DFT results

orthorhombic InCuHfSe₃ [Cmcm, #63] by r²SCAN => theoretical minimum direct band gap 0.750 eV
tetragonal Ga₂SiS [I4̄2d, #122], [100] axis strained uniaxially by +2% by HSE06 => volume per atom 22 Å³ per atom
rock-salt BaO [Fm3̄m, #225] by rigid-ion Morse (force field) => volume per atom 21 Å³ per atom
tetragonal Nb₂Pd [P4/nmm, #129] by HSEsol => volume per atom 16 Å³ per atom
cubic ZrNbMoPd [F4̄3m, #216] by HSE06 => compression modulus 189 GPa
tetragonal NbSbP₂O₁₀ [P4mm, #99], +1.6% (001) biaxial strain by HSE06 => theoretical E_gap 2.9 eV
trigonal BaMgLi₂V₂O₈ [P3̄, #147] by PBEsol => volume per atom 12 Å³ per atom
trigonal Al₄N₂PAs [P3m1, #156] by PET-OMat-S (machine-learned potential) => volume per atom 16 Å³ per atom
Fe2BiSbO8 [Immm] by HSE06 (remark: not the ground state) => polycrystalline transverse sound velocity 3.691 km/s, Debye temperature derived from elastic moduli 543.6 K
tetragonal Mg₅InZn [P4/mmm, #123] by r²SCAN => theoretical E_gap 0.0 eV
trigonal HgZn₅S₃Se₃ [P3m1, #156] by r2SCAN+D3(BJ) => volume per atom 22 Å³ per atom
orthorhombic ordered YSc₀.₅In₀.₅N₂ [Cmmm, #65], P = 4 GPa by PBEsol => volume per atom 13 Å³ per atom
trigonal YAgSe₂ [P3̄m1, #164] by PBEsol (remark: doubtful) => average high-frequency dielectric constant 11.44, Tr(κL)/3 at 300 K 1.028 W/m-K, phonon thermal conductivity perpendicular to the c-axis at 300 K 1.127 W/m-K, c-axis phonon thermal conductivity κph at T = 300 K 0.830 W/m-K, mean phonon thermal conductivity κph at 300 K, excluding phonon-isotope scattering 1.031 W/m-K, mean long-wavelength refractive index 3.383
TiNb6Ga [Amm2] by PET-OMat-S (machine-learned potential) (remark: without LO-TO splitting) => ω_max(Γ) 236 1/cm
cubic ordered In₀.₇₅Al₀.₂₅As [P4̄3m, #215] by PBEsol => enthalpy of formation -0.2 eV/atom
rhombohedral GeSbTe₃ [R3m, #160], [11̄00] axis strained uniaxially by -2.4% by rVV10 => volume per atom 32 Å³ per atom
orthorhombic NiTeSe [Pmn2₁, #31] by PBEsol (remark: without LO-TO splitting) => ω_max(Γ) 210 1/cm
monoclinic ordered Mo₀.₇₅W₀.₂₅O₃ [Cm, #8], +1.2% (001) biaxial strain by vdW-DF => total energy per atom referenced to zero strain 1.246 meV/atom, avg. in-plane stress (+ = tension) 1.246 GPa
trigonal Sn₃NbGa₂N₂ [P3m1, #156] by r2SCAN+SOC => theoretical E_gap 0.0 eV
rhombohedral LiSiNO [R3m, #160] by HSE06+BSE => exciton binding energy (lowest direct state) 0.790 eV, spectral position of the lowest-energy bright exciton 5.521 eV, n_BSE(589 nm) 1.926
tetragonal TbMnCoSi₂ [I4̄m2, #119] by r²SCAN => magnetic moment 1.8 μB/atom
orthorhombic NbC [Cmcm, #63] by HSE06 => volume per atom 12 Å³ per atom [measured: NbC (Fm-3m): volume = 11.16 Å³/atom (diffraction)]
monoclinic CuC₄N₂H₄Cl₂ [C2/m, #12] by r2SCAN+D3(BJ) => lattice parameter along the a axis 11.86 Å, lattice constant b 6.786 Å, unit-cell edge length c 3.673 Å, density 2.428 g/cc, average distance from each atom to its closest neighbor 1.376 Å, ∠(a, c) of the conventional cell 96.77 degrees [measured: a = 11.971, b = 6.849, c = 3.701 Å (single crystal, single-crystal X-ray diffraction, on the paper's own axes)]
rhombohedral HgInPS [R3m, #160] by HSE06 => theoretical minimum direct band gap 0.860 eV, mh* (harmonic average over directions) 0.191 m_e